DFT results

zinc-blende InAs in F-43m, -2% uniaxial strain along [001] by r2SCAN → mean atomic volume 28.3 Å3/atom; vs observed: unstrained InAs (F-43m): volume = 27.79 Å³/atom (diffraction)
NbVC in P3m1 by PBE → mean atomic volume 12.6 Å3/atom